Computed values

Calculations on Sc5GaN6 [P-3m1] with GGA-PBEsol (remark: without LO-TO splitting) yield a top optical phonon of 658 cm⁻¹. Calculations on Zn4CdS5 [#160] with GGA-PBEsol (remark: without LO-TO splitting) yield a top optical phonon of 345 cm⁻¹. With GGA-PBEsol, we obtain for zinc-blende GaN [#216] ((001) plane strained biaxially by +0.8%) (remark: without LO-TO splitting) a top optical phonon of 530 cm⁻¹. Experiment gives unstrained GaN (F-43m) a highest zone-centre phonon of 552 cm⁻¹. With PET-OMAD-S (machine-learned potential), we obtain for HgCdSSe [#160] (uniaxial strain ∥ [0001]: +2.4%) (remark: without LO-TO splitting) a top optical phonon of 248 cm⁻¹. With PET-OMAD-S+D3(BJ) (machine-learned potential), we obtain for Hg2RbAsSe [#119] (remark: without LO-TO splitting) a top optical phonon of 201 cm⁻¹. Calculations on SbGa2PAs2 [#44] with PET-OMat-S (machine-learned potential) (remark: without LO-TO splitting) yield a top optical phonon of 295 cm⁻¹. Calculations on a freestanding sheet of MgI2 (+1.6% in-plane uniaxial strain perpendicular to the shortest lattice vector) with GGA-PBEsol (remark: doubtful; without LO-TO splitting) yield a top optical phonon of 287 cm⁻¹. With DFT-LDA, we obtain for h-BN [P63/mmc] (+1.6% uniaxial strain along [11-20]) (remark: without LO-TO splitting) a top optical phonon of 1400 cm⁻¹. As measured, unstrained BN (hexagonal, AA' stacking, P63/mmc) has a highest zone-centre phonon of 1366 cm⁻¹ (Raman spectroscopy). Calculations on GaInLi2O4 [#12] with MACE-MPA-0 (machine-learned potential) (remark: without LO-TO splitting) yield a top optical phonon of 541 cm⁻¹. With Stillinger-Weber (force field), we obtain for ZnHgSSe [#156] ((0001) plane strained biaxially by +1.6%) (remark: without LO-TO splitting) a top optical phonon of 413 cm⁻¹. With GGA-PBEsol, we obtain for ZnMgO2 [#156] (under biaxial strain of -4.5% in the (0001) plane, other dimensions fixed) (remark: without LO-TO splitting) a top optical phonon of 623 cm⁻¹. Calculations on Sc3AlN4 [Cmmm] (+2% uniaxial strain along [001]) with DFT-LDA (remark: without LO-TO splitting) yield a top optical phonon of 700 cm⁻¹.